| Compound | Space group | Case | Functional | Remark | Bulk resistivity at room temperature [μΩ cm] | experiment |
|---|---|---|---|---|---|---|
| HfNbSi | P3m1, No. 156 | - | DFT (r2SCAN) | - | 28.4 | - |
| C15 ZrMo2 | Fd-3m | - | DFT (PBEsol) | - | 12.8 | - |
| rock-salt ScS | Fm-3m, No. 225 | - | DFT (r2SCAN) | - | 34.3 | resistivity 20 μΩ cm (300 K) |
| Lu | P6₃/mmc, No. 194 | under uniaxial strain of -1% in the [0001] direction | DFT (PBEsol) | - | 36.5 | unstrained Lu (hexagonal, P63/mmc): resistivity 58.2 μΩ cm (290 to 300 K) |
| Ti2CN | P4/nmm | 2 + 2 superlattice | DFT (PBEsol) | - | 15.3 | - |
| AuCu3-type YIn₃ | - | P = 2 GPa | DFT (PBEsol) | - | 11.6 | YIn3 (Pm-3m) at ambient pressure: resistivity 8 μΩ cm (single crystal, 295 K, four-wire resistance) |
| Ru₂CuNi | P3m1, No. 156 | at the lattice parameters of Ru₂IrNi | DFT (PBEsol) | - | 18.3 | - |
| TiRu | Pm-3m, No. 221 | at the lattice parameters of VRu | DFT (PBEsol) | - | 4.0 | - |
| body-centered cubic Li | - | P = 0.5 GPa | DFT (PBEsol) | - | 11.5 | Li (Im-3m) at ambient pressure: resistivity 8.55 μΩ cm (273 K, conductivity) |
| L10 PtZn | - | - | DFT (PBEsol) | - | 3.1 | - |
| AlB2-type MgB₂ | - | -2.4% biaxial strain in (11-20), no Poisson relaxation | DFT (PBEsol) | - | 4.8 | unstrained MgB2 (AlB2 type, P6/mmm): resistivity 10 μΩ cm (300 K, clean sample) |
| B1 TiC | - | +3.38% shear, axes [110] and [001] | DFT (PBEsol) | - | 11.9 | unstrained TiC (Fm-3m): resistivity 50 μΩ cm (293 K) |
| TiMo₂ | P-3m1, No. 164 | - | DFT (r2SCAN) | - | 16.4 | - |
| fcc Al | - | - | DFT (r2SCAN) | - | 2.1 | resistivity 2.65 μΩ cm (293 K) |
| WC-type NbN | - | P = 1.5 GPa | DFT (PBEsol) | doubtful | 29.7 | NbN (phase not stated) at ambient pressure: resistivity 58 μΩ cm |
| C54-TiSi₂ | - | under uniaxial strain of +1.5% in the [010] direction | DFT (PBEsol) | - | 11.6 | unstrained TiSi2 (Fddd): resistivity 15 μΩ cm (bulk) |
| TiN | Fm-3m, No. 225 | at the lattice parameters of TiC | DFT (r2SCAN) | - | 26.0 | unstrained TiN (face-centred cubic, Fm-3m): resistivity 25 μΩ cm (298 K) |
| Cu | Fm-3m, No. 225 | +1.6% isotropic strain within the (001) plane | DFT (PBEsol) | - | 1.7 | unstrained Cu (Fm-3m): resistivity 1.72 μΩ cm (bulk) |